Computed values

At the optB88-vdW level, orthorhombic CuC₂N₃ (copper(I) dicyanamide) (space group Cmcm, No. 63) (remark: without LO-TO splitting) shows a highest phonon wavenumber at q = 0 (without LO–TO splitting) of 2307 cm⁻¹. In the lab, it shows a highest zone-centre phonon of 2294 cm⁻¹ (powder, Raman and infrared spectroscopy). According to GGA-PBEsol, triclinic Ag₂InAlS₂Se₂ (space group P1, No. 1) (remark: without LO-TO splitting) has a highest phonon wavenumber at q = 0 (without LO–TO splitting) of 415 cm⁻¹. According to GGA-PBEsol, tetragonal KBe₄As₃ (space group P4/mmm, No. 123) (remark: without LO-TO splitting) has a highest phonon wavenumber at q = 0 (without LO–TO splitting) of 557 cm⁻¹. At the optB88-vdW level, hexagonal PbO (lead(II) oxide) (space group P6₃/mmc, No. 194) (remark: doubtful: the result may have an error that comes from the set-up or the analysis; without LO-TO splitting) shows a highest phonon wavenumber at q = 0 (without LO–TO splitting) of 378 cm⁻¹. At the r²SCAN level, hexagonal AlB₂ (aluminum diboride) (space group P6/mmm, No. 191) (uniaxial [112̄0] strain of +2.4%, laterally clamped) (remark: doubtful; without LO-TO splitting) shows a highest phonon wavenumber at q = 0 (without LO–TO splitting) of 978 cm⁻¹. In experiments on unstrained AlB2 (hexagonal AlB2-type, P6/mmm), the highest zone-centre phonon is 980 cm⁻¹ (Raman scattering). At the MACE-MPA-0 (machine-learned potential) level, trigonal Fe₂AlSi₂ (space group P3̄m1, No. 164) (remark: without LO-TO splitting) shows a highest phonon wavenumber at q = 0 (without LO–TO splitting) of 380 cm⁻¹. At the HSE06+D3 level, triclinic GaBr₂I (space group P1̄, No. 2) (remark: without LO-TO splitting) shows a highest phonon wavenumber at q = 0 (without LO–TO splitting) of 319 cm⁻¹. According to GGA-PBEsol, tetragonal Mg₄GeS₅ (space group I4, No. 79) (remark: without LO-TO splitting) has a highest phonon wavenumber at q = 0 (without LO–TO splitting) of 290 cm⁻¹.